Simulation summary

- TaZrN2 in P-3m1: r²SCAN E_f -1.3 eV/atom
- Zr2CdN in R-3m: LDA E_f -1.2 eV/atom
- VWTa2C2 in Pm: LDA (remark: doubtful: it includes the strain energy of another functional's geometry) E_f -0.5 eV/atom
- TiHfSe2Te2 in Pm: rVV10 E_f -0.9 eV/atom
- wurtzstannite SnZnCu2S4: PET-MAD-S 1.6+D3(BJ) (machine-learned potential) E_f -0.6 eV/atom [experimental value: SnZnCu2S4 (I-4): formation enthalpy = -467.6 kJ/mol]
- Rh2MgCaN2 in P4/mmm: RPA@r2SCAN (remark: doubtful: it includes the strain energy of another functional's geometry) E_f -0.3 eV/atom
- Pb2HgSeS2 in C2/c: r²SCAN E_f -0.5 eV/atom
- AlInPd2 in P4/mmm: HSE06 E_f -0.9 eV/atom
- FeLa3Ge in P4mm: RPA@r2SCAN E_f 0.0 eV/atom
- CuAg2 in P4/nmm: WC E_f 0.1 eV/atom
- TlScGeI6 in P312: LDA E_f -1.1 eV/atom
- Zn3MgCd2Se6 in P1: MACE-MPA-0 (machine-learned potential) E_f -0.8 eV/atom